DFT results

formula	symmetry	experimental value	theory	bulk elastic modulus [GPa]
Mg3Cu5Cs3F24	Cm	-	r2SCAN+U	61
bismuth phosphate	P213	BiPO4 (monazite-type monoclinic (phase II), P21/c): bulk modulus 101 GPa (300 K, high-pressure powder XRD)	r2SCAN meta-GGA	54
BeHfSi	P63/mmc	-	r2SCAN meta-GGA	153
V4SiO6	Pnma	-	r2SCAN+U	181
Mn2PdGa	I4/mmm	-	r2SCAN meta-GGA	115
Ir6Ba7O19	C2/m	-	r2SCAN meta-GGA	113
BaMnFe3ScO8	P3	-	r2SCAN+U	136
Sb2S	P-3m1	-	r2SCAN+D4	33
B27 titanium monosilicide	-	-	DFT (PBEsol)	156
cesium strontium iodide	Pnma	-	r2SCAN meta-GGA	11
Sn2Au2ThCa	P-4m2	-	r2SCAN meta-GGA	79
titanite-type MnSi2O5	-	-	r2SCAN+U	159
lithium iron(III) pyrophosphate	P21	-	r2SCAN+U	67
ZnGa2SiAs4	I-4	-	r2SCAN meta-GGA	75
MnSi2B2O8	P-31c	-	r2SCAN+U	152
FeMnB4	Cmmm	-	r2SCAN meta-GGA	209
RuFeNiMgO6	R3	-	r2SCAN meta-GGA	185
Fe2MoO6	Cc	-	r2SCAN+U	110
MoSi	P213	-	r2SCAN meta-GGA	224
BiY3Li4F16	P-4	-	r2SCAN meta-GGA	85
dicalcium silicate	Fd-3m	Ca2SiO4 (P21/c): bulk modulus 103 GPa (powder)	r2SCAN meta-GGA	150
MnFeGa2Rh4O12	P1	-	r2SCAN+U	231
Mn3Zr2Si	P63/mmc	-	r2SCAN meta-GGA	87
Ta2ZnMgLiN5	Cc	-	r2SCAN meta-GGA	115